Computed values

## Na2Cu(NO3)4 in P21/c, no. 14
r2SCAN results
remark: without LO-TO splitting
highest zone-center phonon frequency: 1540 cm-1

## Li2O in Pnma
r2SCAN results
remark: without LO-TO splitting
highest zone-center phonon frequency: 687 cm-1
experiment: Li2O (antifluorite, Fm-3m): highest zone-centre phonon 520 cm⁻¹ (powder, Raman spectroscopy)

## AuScAs2O7 in C2, no. 5
r2SCAN results
remark: has imaginary modes; without LO-TO splitting
highest zone-center phonon frequency: 906 cm-1

## Ca2YRuO6 in P21/c, no. 14
r2SCAN results
remark: without LO-TO splitting
highest zone-center phonon frequency: 738 cm-1

## antiferroelectric NaCN in Pmmn, no. 59
r2SCAN results
remark: without LO-TO splitting
highest zone-center phonon frequency: 2153 cm-1

## GdMnO3 in Pnma
r²SCAN+U results
remark: without LO-TO splitting
highest zone-center phonon frequency: 614 cm-1

## Y2ScCrS6 in P21/c, no. 14
r2SCAN results
remark: without LO-TO splitting
highest zone-center phonon frequency: 359 cm-1

## Y3BiRu4O14 in R-3m, no. 166
PBEsol+U results
remark: without LO-TO splitting
highest zone-center phonon frequency: 706 cm-1

## BaZnCl4 in Pbcn, no. 60
r²SCAN+rVV10 results
remark: without LO-TO splitting
highest zone-center phonon frequency: 304 cm-1

## SrO2 in P42/mnm, no. 136
r2SCAN results
remark: has imaginary modes; without LO-TO splitting
highest zone-center phonon frequency: 993 cm-1
experiment: SrO2 (I4/mmm): highest zone-centre phonon 865 cm⁻¹ (powder, Raman)

## Ba3Si6O12N2 in P-3, no. 147
r2SCAN results
remark: without LO-TO splitting
highest zone-center phonon frequency: 1057 cm-1

## Bi2TeSe2 in Immm, no. 71
r²SCAN+rVV10 results
remark: has imaginary modes; without LO-TO splitting
highest zone-center phonon frequency: 144 cm-1
experiment: Bi2TeSe2 (rhombohedral tetradymite-type, R-3m): highest zone-centre phonon 159 cm⁻¹ (300 K, polarised micro-Raman)

## Bi4SiTe7 in P-3m1
r²SCAN+rVV10 results
remark: has imaginary modes; without LO-TO splitting
highest zone-center phonon frequency: 222 cm-1

## Cu3MgScSe4 in P-43m, no. 215
r2SCAN results
remark: without LO-TO splitting
highest zone-center phonon frequency: 331 cm-1

## Ba2La2Se5 in Cmce, no. 64
r²SCAN+rVV10 results
remark: without LO-TO splitting
highest zone-center phonon frequency: 188 cm-1

## B2 ScRh in Pm-3m, no. 221
r2SCAN results
remark: without LO-TO splitting
highest zone-center phonon frequency: 195 cm-1

## InGeIrO6 in P-31c, no. 163
r2SCAN results
remark: without LO-TO splitting
highest zone-center phonon frequency: 721 cm-1

## HgZnO2 in R-3m, no. 166
r2SCAN results
remark: without LO-TO splitting
highest zone-center phonon frequency: 659 cm-1

## Y2SiO4S in Pbcm, no. 57
r2SCAN results
remark: without LO-TO splitting
highest zone-center phonon frequency: 994 cm-1

## Ca6InO8 in Fm-3m, no. 225
r2SCAN results
remark: without LO-TO splitting
highest zone-center phonon frequency: 484 cm-1

## Cr2GeS4 in Fd-3m
r2SCAN results
remark: has imaginary modes; without LO-TO splitting
highest zone-center phonon frequency: 306 cm-1

## KF·4H2O in P21/c, no. 14
r²SCAN+rVV10 results
remark: without LO-TO splitting
highest zone-center phonon frequency: 3683 cm-1

## Ca3SbP in Pmmn
r²SCAN+rVV10 results
remark: without LO-TO splitting
highest zone-center phonon frequency: 276 cm-1

## Ba5As2O2 in Ima2, no. 46
r²SCAN+rVV10 results
remark: without LO-TO splitting
highest zone-center phonon frequency: 371 cm-1

## LaMnO4 in P21/c, no. 14
r²SCAN+U results
remark: without LO-TO splitting
highest zone-center phonon frequency: 839 cm-1

## NaTm(SO4)2 in P21/m, no. 11
r2SCAN results
remark: without LO-TO splitting
highest zone-center phonon frequency: 1291 cm-1

## SrHf(PO4)2 in P-3
r2SCAN results
remark: has imaginary modes; without LO-TO splitting
highest zone-center phonon frequency: 1214 cm-1

## Ba3LaRhO6 in R-3c
r2SCAN results
remark: without LO-TO splitting
highest zone-center phonon frequency: 519 cm-1

## Ho3ScO6 in R-3, no. 148
r2SCAN results
remark: without LO-TO splitting
highest zone-center phonon frequency: 646 cm-1

## ThCr2Si2-type LaCo2Si2 in I4/mmm, no. 139
r2SCAN results
remark: without LO-TO splitting
highest zone-center phonon frequency: 380 cm-1

## Ca2ZnAsP in Cmc21
r2SCAN results
remark: without LO-TO splitting
highest zone-center phonon frequency: 286 cm-1

## Mg3SiO4F2 in Pnma, no. 62
r2SCAN results
remark: without LO-TO splitting
highest zone-center phonon frequency: 991 cm-1